| compound | space group | case | experiment | theory | computed energy gap [eV] |
|---|---|---|---|---|---|
| A15 Nb3Pt | Pm-3n | at 2 GPa | Nb3Pt (A15, Pm-3n) at ambient pressure: band gap = 0 eV (a metal, no gap) | PBEsol | 0.00 |
| WMo7N8 | P3m1 | - | - | MS2 | 0.00 |
| GaGeLa | I41md | - | - | r2SCAN | 0.00 |
| Ag3Bi2SbSe6 | P-3m1 | - | - | LDA | 0.00 |
| CdMgS3Zn | P3m1 | - | - | PBEsol | 1.63 |
| 1T-HfS2 | - | - | band gap = 1.96 eV (n-type) | PBE+D3(BJ) | 0.85 |
| ZnTe | P63mc | -0.75% uniaxial strain along [11-20] | unstrained ZnTe (zincblende, F-43m): band gap = 2.3 eV | PBEsol | 1.26 |
| C8PbSi7 | P3m1 | external pressure of 12 GPa | - | GFN1-xTB (tight binding) | 1.40 |
| NbO5Ta | P2/m | - | - | HSE06@PBE | 3.64 |
| AgBiO4Zn2 | Pmc21 | +4.5% biaxial (001) strain at constant perpendicular cell length | - | PBEsol | 0.00 |
| InGaAl2P4 | P-42m | -3.6% uniaxial strain along [001] | - | GW (G0W0 from PBE) | 1.98 |
| Al6Ni2Ru | P-3m1 | - | - | LDA | 0.00 |
| Cs2NaCl3 | P-3m1 | - | - | HSE06@PBE | 6.05 |
| BaO4RuSr | I4mm | - | - | PBEsol | 0.00 |
| EuGeN2 | P3m1 | - | - | HSE06 | 0.00 |
| AlCu2GaO4 | P-3m1 | - | CuAl0.5Ga0.5O2 (alloy, R-3m): band gap = 2.84 eV (optical absorption) | HSEsol | 2.85 |